Calculated properties

CsAg2PS4 [I-42m] was studied in PBEsol, where its computed min. direct gap equals 1.790 eV.

Ti2NbAl [P4/mmm] (on the lattice of Ti2MoAl) was studied in mBEEF, where its near-Fermi-level density of states (DOS, window half-width ≈ 0.2 eV) equals 0.953 states/eV per atom and its Fermi-surface average of vF equals 3.646 10⁵ m/s.

Within r2SCAN, AlAsO4 [C2] is found to have a formation energy per atom of -2.02 eV atom⁻¹. Measurements on AlAsO4 (P3121) find a formation enthalpy of -1431.1 kJ/mol (298.15 K).

C14H18Br2At2N2 [P-1] (+1.5% uniaxial strain along [100], other dimensions held) was studied in HSE06, where its computed min. direct gap equals 3.533 eV.

ScHfCoZn [P4mm] was studied in MACE-MPA-0 (machine-learned potential), where its volume equals 16.9 Å3/atom.

C10H8Cl2AgI2N2 [P-1] (-3.6% biaxial strain in the (001) plane, other dimensions held) was studied in HSE06+D3(BJ), where its computed bandgap equals 0.00 eV.

Within r2SCAN, CoFeAs [F-43m] (remark: doubtful) is found to have a magnetic moment of 0.43 μ_B/atom.

SrPbTeO6 [P312] (on the lattice of SrSnTeO6) was studied in MACE-MPA-0 (machine-learned potential), where its elastic stiffness c44 equals 34.59 GPa, its Poisson's ratio (Voigt–Reuss–Hill average) equals 0.334, its vL (polycrystal) equals 4.873 km/s, its transverse acoustic velocity vT in polycrystalline form equals 2.435 km/s and its Debye temperature from elastic wave velocities equals 327.8 K.

C5H4F2OS2 [C2/c] (+1% biaxial strain in the (100) plane) was studied in r2SCAN+D3(BJ) (remark: doubtful), where its direction-averaged hole mass mh (harmonic mean) equals 3.682 m_0.

Heusler-type Mn3Si (+1% biaxial strain in the (001) plane) was studied in LDA, where its magnetic moment equals 0.34 μ_B/atom.

BaSrZr2O6 [Pmma] (Pmma order with 67% unlike pairs) was studied in MACE-MPA-0 (machine-learned potential), where its formation energy per atom equals -3.38 eV atom⁻¹.

GaB3N2As2 [Pmm2] was studied in PET-MAD-S 1.6+D3(BJ) (machine-learned potential), where its volume equals 14.5 Å3/atom.

Within HSE06, orthorhombic CrB (+4.5% shear strain between [001] and [010]) is found to have a near-Fermi-level density of states (DOS, window half-width ≈ 0.2 eV) of 0.414 states/eV per atom, a Fermi-surface average of vF of 4.951 10⁵ m/s, an E_strained − E_unstrained of 12.41 meV per atom and a shear stress component of 11.06 GPa.

CrN [P63/mmc] (-2% uniaxial strain along [1-100]) was studied in r2SCAN, where its lattice parameter along the a axis equals 2.650 Å, its lattice parameter c equals 10.31 Å, its crystallographic density Dx equals 6.907 g/cm3, its average distance from each atom to its closest neighbor equals 1.992 Å, its smallest first-neighbour distance of chromium equals 1.986 Å and its longest Cr–neighbour distance in the first coordination sphere equals 2.021 Å. As measured, unstrained CrN (fcc, Fm-3m) has a density of 6.12 g/cm³.

Within HSE06+D3, AsS2 [C2/m] is found to have a conduction-band effective mass of 0.56 m_0.

D019 Fe3Ga (spins up-up-down) was studied in PBEsol, where its near-Fermi-level density of states (DOS, window half-width ≈ 0.2 eV) equals 1.353 states/eV per atom, its spin polarisation of the electronic states near the Fermi level equals 3.80 %, its largest single-site spin moment (m_max) equals 2.025 Bohr magnetons and its energy relative to the FM-initialized state equals 196.1 meV per Fe atom. When Fe3Ga (Fm-3m) is measured, the ordered moment is 2.5 μB (for Fe).

Within mBEEF, Sr2RhZn [P21/m] (remark: doubtful: it includes the strain energy of another functional's geometry) is found to have a formation energy per atom of -0.33 eV atom⁻¹.

Ti4SnC2Se [P-6m2] (at 5 GPa) was studied in PET-OMAD-S (machine-learned potential), where its volume equals 13.4 Å3/atom.

Ta3Rh [Cmcm] was studied in PBEsol, where its volume equals 16.5 Å3/atom.

FeNbGe2 [Pmmn] (spins up-up-down-down) was studied in WC, where its magnetic moment equals 0.00 μ_B/atom.

BeCd5Te6 [P3m1] (-1.2% biaxial strain in the (11-20) plane) was studied in PET-MAD-S 1.6 (machine-learned potential), where its volume equals 32.7 Å3/atom.

LuScH2Br4 [P-6] was studied in DD-r2SCANH, where its computed bandgap equals 4.68 eV.

UFeGa5 [P4/mmm] was studied in mBEEF (remark: doubtful), where its near-Fermi-level density of states (DOS, window half-width ≈ 0.2 eV) equals 0.759 states/eV per atom, its spin polarisation of the electronic states near the Fermi level equals 29.54 % and its largest single-site spin moment (m_max) equals 2.007 Bohr magnetons.

Pt5NiGe3 [Amm2] (at 6 GPa) was studied in PBEsol, where its near-Fermi-level density of states (DOS, window half-width ≈ 0.2 eV) equals 0.259 states/eV per atom.